{"formula": "MgSiO3", "sg": "Cm", "case": "at 10 GPa", "xc": "PBEsol", "calculated band gap [eV]": 1.92, "lab value": "MgSiO3 (enstatite, Pbca) at ambient pressure: band gap 8.8 eV (300 K, normal-incidence specular reflectance)"}
{"formula": "GeBi2Te4", "case": "sheet, +1% uniaxial strain along a shortest lattice vector", "xc": "PBE0@PBE", "calculated band gap [eV]": 1.28}
{"formula": "Sr2ScBiO6", "sg": "C2/c", "xc": "PBE0", "calculated band gap [eV]": 4.22}
{"formula": "dimolybdenum nitride", "sg": "R-3m", "case": "(0001) plane strained biaxially by -0.75%", "xc": "PBEsol", "calculated band gap [eV]": 0.00, "lab value": "unstrained Mo2N (phase not stated): band gap 0 eV (a metal, no gap)"}
{"formula": "BaSrRu2O6", "sg": "P4/mmm", "case": "-1.5% equibiaxial strain in (100), other strain components zero", "xc": "PBEsol", "calculated band gap [eV]": 0.00}
{"formula": "Sn4STe3", "sg": "Pm", "case": "in the Ge4STe3 lattice", "xc": "optB88-vdW", "calculated band gap [eV]": 0.00}
{"formula": "chalcopyrite zinc germanium arsenide", "xc": "HSE03", "calculated band gap [eV]": 0.91, "lab value": "band gap 1.15 eV"}
{"formula": "CdZn3", "sg": "Pmm2", "case": "under uniaxial strain of -1.6% in the [010] direction", "xc": "PBE", "calculated band gap [eV]": 0.00}
{"formula": "Ba2BiNbO6", "sg": "P4/mmm", "case": "in the Pb2BiNbO6 lattice", "xc": "PBEsol", "calculated band gap [eV]": 0.00, "lab value": "Ba2BiNbO6 (double perovskite, R-3): band gap 2.8 eV (film, 300 K, UV-vis-NIR absorption)"}
{"formula": "Cu2ZnGeTe4", "sg": "I-4", "case": "+1.6% equibiaxial strain in (001), other strain components zero", "xc": "PBEsol", "calculated band gap [eV]": 0.00}
{"formula": "Ru2Ni3Zn", "sg": "P4/mmm", "case": "in the Fe2Ni3Zn lattice", "xc": "PBE", "calculated band gap [eV]": 0.00}
{"formula": "alpha-sodium hydroxide", "sg": "Cmcm", "case": "+4.5% equibiaxial strain in (001), other strain components zero", "xc": "GW (G₀W₀@PBE)", "calculated band gap [eV]": 5.56}
{"formula": "In2SeS", "sg": "Pmn21", "xc": "LDA", "calculated band gap [eV]": 0.42}
{"formula": "berlinite-type gallium phosphate", "case": "under uniaxial strain of -1% in the [11-20] direction", "xc": "PBE", "calculated band gap [eV]": 4.42, "lab value": "unstrained GaPO4 (P3121): band gap 7.1 eV"}
{"formula": "arsenic telluride", "case": "2D form", "xc": "HSE06@PBE", "calculated band gap [eV]": 1.02}
{"formula": "TaSbO5", "sg": "Pmma", "case": "pressure: 8 GPa", "xc": "HSE06@PBE", "calculated band gap [eV]": 2.20}
{"formula": "orthorhombic germanium selenide", "case": "(100) plane strained biaxially by -2%", "xc": "HSE06@PBE", "calculated band gap [eV]": 0.67, "lab value": "unstrained GeSe (Pnma): band gap 1.0 eV (single crystal, optical absorption)"}
{"formula": "VTaC2", "sg": "I41/amd", "case": "under uniaxial strain of -2% in the [100] direction", "xc": "PBEsol", "calculated band gap [eV]": 0.00}
{"formula": "Ta2NbGe6", "sg": "C222", "xc": "r2SCAN", "calculated band gap [eV]": 0.00}
{"formula": "Al4PAs2Sb", "sg": "Pmm2", "case": "under uniaxial strain of +1.6% in the [100] direction", "xc": "rSCAN", "calculated band gap [eV]": 1.07}
{"formula": "ZrSnSe4", "sg": "Cmmm", "case": "at 1.5 GPa", "xc": "LAK", "calculated band gap [eV]": 0.00}
{"formula": "Cs2CaH2Cl2", "sg": "P4/mmm", "case": "in the Rb2CaH2Cl2 lattice", "xc": "HSE06", "calculated band gap [eV]": 5.01}
{"formula": "Cu2HOI", "sg": "Pnma", "xc": "B3LYP", "calculated band gap [eV]": 2.68}
{"formula": "W3MoSe2Te6", "sg": "Pm", "case": "(001) plane strained biaxially by -0.5%", "xc": "PBE+D3(BJ)", "calculated band gap [eV]": 0.00}
{"formula": "zirconium germanate", "sg": "Cmmm", "case": "uniaxial [100] strain of +3%, laterally clamped", "xc": "PBE", "calculated band gap [eV]": 1.28}
{"formula": "LaLuGa2O6", "sg": "I-42m", "xc": "HSE06", "calculated band gap [eV]": 5.35}
{"formula": "rutile magnesium fluoride", "sg": "P42/mnm", "case": "under uniaxial strain of -1.5% in the [100] direction", "xc": "GW (G₀W₀@PBE)", "calculated band gap [eV]": 11.42, "lab value": "unstrained MgF2 (P42/mnm): band gap 12.2 eV"}
{"formula": "WMoS2Te2", "sg": "P3m1", "xc": "r2SCAN+rVV10", "calculated band gap [eV]": 0.19}
{"formula": "Ta9Co2S6", "sg": "P-62m", "case": "(0001) plane strained biaxially by +0.75%", "xc": "RPBE", "calculated band gap [eV]": 0.00}
{"formula": "CuAu-ordered Ga2PAs", "case": "in the Al2PAs lattice", "xc": "GW (G₀W₀@PBE)", "calculated band gap [eV]": 1.70, "lab value": "unstrained Ga2PAs (alloy, F-43m): band gap 2.0 eV (300 K)"}
{"formula": "Ge3Si3P4As2", "case": "2D form", "xc": "HSE06@PBE", "calculated band gap [eV]": 2.28}
{"formula": "GeSi3", "sg": "Pmn21", "case": "(010) plane strained biaxially by -1.5%", "xc": "HSE06@PBE", "calculated band gap [eV]": 0.88}